{"compound": "CS2", "space_group": "P4_2/mnm, #136", "system": "at p = 4 GPa", "method": "SOGGA11-X", "theoretical smallest direct gap [eV]": 5.058}
{"compound": "C12H16NiO2S8", "space_group": "P-1, #2", "system": "at p = 2 GPa", "method": "vdW-DF3-opt2", "theoretical smallest direct gap [eV]": 0.534}
{"compound": "Ca2ScBiO6", "space_group": "Fm-3m, #225", "method": "DD-RSH-CAM", "theoretical smallest direct gap [eV]": 5.257}
{"compound": "SbCl5", "space_group": "P21/c", "system": "at 3 GPa", "method": "HISS", "theoretical smallest direct gap [eV]": 3.546, "hole mass (harmonic mean over directions) [m_e]": 2.058}
{"compound": "Fr3YLu2S6", "space_group": "C2/m, #12", "system": "at p = 1 GPa", "method": "DFT-r2SCAN", "theoretical smallest direct gap [eV]": 2.778}
{"compound": "Ca2UCdO6", "space_group": "Fm-3m", "method": "DFT-HSE06", "theoretical smallest direct gap [eV]": 3.643}
{"compound": "ordered In0.25Ga0.75N", "space_group": "R3m, #160", "system": "same cell size and shape as InAl3N4", "method": "DFT-HSE06", "theoretical smallest direct gap [eV]": 1.963, "expt.": "In0.25Ga0.75N (alloy, wurtzite, P63mc): band gap = 2.71 eV (film, spectroscopic ellipsometry)"}
{"compound": "Mg2Cd5Te7", "space_group": "R3m, #160", "system": "(0001) in-plane biaxial strain of +1.5%", "method": "DFT-HSE06", "theoretical smallest direct gap [eV]": 1.730, "energy relative to the unstrained cell [meV/atom]": 3.105, "mean in-plane stress, positive in tension [GPa]": 1.047}
{"compound": "α-SnSe", "space_group": "Pnma, #62", "method": "DFT-HSE06", "theoretical smallest direct gap [eV]": 1.412, "expt.": "smallest direct gap = 1.07 eV (orthorhombic (GeS-type, Pnma), single crystal, 20 K, photoreflectance)"}
{"compound": "RbBeAs", "space_group": "P6_3/mmc, #194", "method": "RS-DDH", "theoretical smallest direct gap [eV]": 1.530}
{"compound": "CaZrSe3", "space_group": "Pnma, #62", "method": "DFT-HSE06", "theoretical smallest direct gap [eV]": 1.051}
{"compound": "Cs6OSe2", "space_group": "P-3m1, #164", "system": "at p = 0.5 GPa", "method": "rSCAN", "theoretical smallest direct gap [eV]": 2.396}
{"compound": "C12Cl8N4S2", "space_group": "C2/m, #12", "system": "at p = 1 GPa", "method": "N12", "theoretical smallest direct gap [eV]": 0.175}
{"compound": "C5H9NSe3S", "space_group": "P1, #1", "method": "HSE06+D3", "theoretical smallest direct gap [eV]": 2.654}
{"compound": "SrCu2O2", "space_group": "I41/amd", "system": "+2% biaxial strain in the (001) plane, other dimensions held", "method": "DFT-r2SCAN", "theoretical smallest direct gap [eV]": 2.112, "expt.": "SrCu2O2 (I41/amd): optical gap = 3.34 eV (at an unstated temperature, by spectroscopic ellipsometry, on a polycrystal)"}
{"compound": "Be2ZnSSe2", "space_group": "Cmc2_1, #36", "method": "DFT-PBEsol", "theoretical smallest direct gap [eV]": 3.279}
{"compound": "LuScCu2O2Se2", "space_group": "P4mm, #99", "system": "-4.5% uniaxial deformation along [110]", "method": "LDA+U", "theoretical smallest direct gap [eV]": 1.731}
{"compound": "ordered In0.75Ga0.25VO4", "space_group": "C2, #5", "method": "HSEsol", "theoretical smallest direct gap [eV]": 3.061}
{"compound": "SrCaZr2O6", "space_group": "P4/mmm", "method": "DFT (LDA)", "theoretical smallest direct gap [eV]": 3.498}
{"compound": "ordered Cs3Ta0.5Nb0.5Se4", "space_group": "P-43m, #215", "system": "same cell size and shape as Cs6TaNbPo8", "method": "DFT-HSE06", "theoretical smallest direct gap [eV]": 2.904, "median energy of the optical transitions [eV]": 6.081}
{"compound": "chalcopyrite MgSiP2", "system": "-0.5% uniaxial deformation along [100]", "method": "DFT-PBEsol", "theoretical smallest direct gap [eV]": 1.169, "expt.": "unstrained MgSiP2 (chalcopyrite, I-42d): band gap = 2.03 eV"}
{"compound": "ordered CaTe0.5Se0.5", "space_group": "P4/mmm, #123", "method": "DFT-HSE06", "theoretical smallest direct gap [eV]": 0.899}
{"compound": "ZnBe4S2Se3", "space_group": "I-4m2", "method": "DFT-r2SCAN", "theoretical smallest direct gap [eV]": 3.363}
{"compound": "TiMnO4", "space_group": "P2_1/c, #14", "method": "r²SCANh", "theoretical smallest direct gap [eV]": 1.904, "largest spin moment on one atom [μB]": 2.821}